Calculated properties

| compound | symmetry | system | theory | result | measured |
|---|---|---|---|---|---|
| strontium calcium magnesium oxide (SrCaMg$_4$O$_6$) | C2/m, monoclinic | +1% biaxial strain in the (001) plane | DD-RSH-CAM | computed lowest direct band-gap energy E$_{dir}$ 6.455 eV | - |
| AuCs$_5$O$_2$Te | P4/mmm, tetragonal | +1.5% uniaxial strain along [001] | ωB97X | computed lowest direct band-gap energy E$_{dir}$ 6.248 eV; optical transition energy (median) 11.93 eV | - |
| Ga$_2$STe$_2$ | C2/m, monoclinic | - | HSE06+D3(BJ) | computed lowest direct band-gap energy E$_{dir}$ 1.645 eV | - |
| hafnium germanate | Cm, monoclinic | - | HSE06 hybrid DFT | computed lowest direct band-gap energy E$_{dir}$ 5.012 eV | - |
| ZnTl3AsSe4 | P1 | +1% biaxial strain in the (001) plane | HSE06 hybrid DFT | computed lowest direct band-gap energy E$_{dir}$ 0.772 eV; strain energy per atom 0.907 meV per atom; mean in-plane stress (negative in compression) 0.519 GPa | - |
| M-Nb2O5 | I4/mmm | +2% uniaxial strain along [110] | r2SCAN meta-GGA | computed lowest direct band-gap energy E$_{dir}$ 2.504 eV | unstrained Nb2O5 (orthorhombic T-phase, Pbam): band gap = 3.42 eV (powder, UV-vis spectroscopy) |
| C18H8O4 | P21/c | - | HSE06+D3 | computed lowest direct band-gap energy E$_{dir}$ 3.435 eV; hole effective mass (harmonic mean over directions) 6.036 m_e | - |
| BiPSe$_3$ | P2$_1$/m, monoclinic | on the lattice of BiAsSe3 | evGW@r²SCAN | computed lowest direct band-gap energy E$_{dir}$ 1.034 eV | - |
| rosiaite-type lead metaantimonate | - | at 7.5 GPa | HSE06@PBE | computed lowest direct band-gap energy E$_{dir}$ 3.345 eV | - |
| C$_{10}$H$_8$I$_2$N$_2$Pt | C2/c, monoclinic | - | rVV10 | computed lowest direct band-gap energy E$_{dir}$ 1.493 eV | - |
| urea phase IV (CH$_4$N$_2$O) | - | at 0.5 GPa | r²SCAN+D3(BJ) | computed lowest direct band-gap energy E$_{dir}$ 6.173 eV | - |
| silver(I) dicyanamide | Pnma, orthorhombic | -2.4% biaxial strain in the (100) plane | HSE12s | computed lowest direct band-gap energy E$_{dir}$ 5.192 eV | - |
| potassium thallium barium bromide (KTlBa$_2$Br$_6$) | R3, rhombohedral | - | HSE06 hybrid DFT | computed lowest direct band-gap energy E$_{dir}$ 5.243 eV | - |
| cinnabar (mercuric sulfide) | P3$_2$21, trigonal | at 1 GPa | HSE06+D3 | computed lowest direct band-gap energy E$_{dir}$ 2.351 eV; hole effective mass (harmonic mean over directions) 1.042 m_e | HgS (hexagonal, P3121) at ambient pressure: band gap = 2.0 eV (300 K) |
| Pb$_5$S$_2$I$_6$ | C2/m, monoclinic | - | HSEsol | computed lowest direct band-gap energy E$_{dir}$ 2.352 eV | band gap = 1.73 eV (diffuse reflectance) |
| nickel cadmium fluoride (NiCdF$_6$) | R-3, rhombohedral | +1% uniaxial strain along [0001] | HSE06 hybrid DFT | computed lowest direct band-gap energy E$_{dir}$ 3.851 eV; hole effective mass (harmonic mean over directions) 3.303 m_e | - |